## 4H-elemental silver
PBEsol results
average volume per atom: 16.7 Å^3/atom
experiment: volume 18.04 Å³/atom (diffraction)

## orthorhombic B3N2P in #44, (1 0 0)-oriented surface, film thickness 8.3 Å
PBE results
calculated band-gap energy: 1.63 eV

## rhombohedral Ca2P in #166, O at the P position (O(P)), 14.3% O-doped, under -1% (0001) epitaxial strain
PBE results
density of states N(E) averaged over approximately E_F ± 0.4 eV: 0.490 states/eV per atom

## tetragonal pentamolybdenum trisilicide in #140
PBEsol results
a: 9.612 Å
cell parameter along the c axis: 4.870 Å
experiment: a = 9.648, c = 4.913 Å (W5Si3 type)

## AlGaP2 in P3m1, (11-20) surface, 3.9 Å film
PBE results
surface energy: 0.61 J/m²

## Bi2As2SeTe5 in P2/m
PET-OMAD-S+D3(BJ) (machine-learned potential) results
ΔE_f: -0.12 eV atom⁻¹

## w-boron nitride in #186, neutral H interstitial (H(i)), 36-atom supercell, N-rich conditions
r²SCAN results
remark: doubtful: it includes the strain energy of another functional's geometry
ΔE_f: 5.28 eV

## β-gallium monosulfide
LDA results
conduction-band effective mass: 0.17 m₀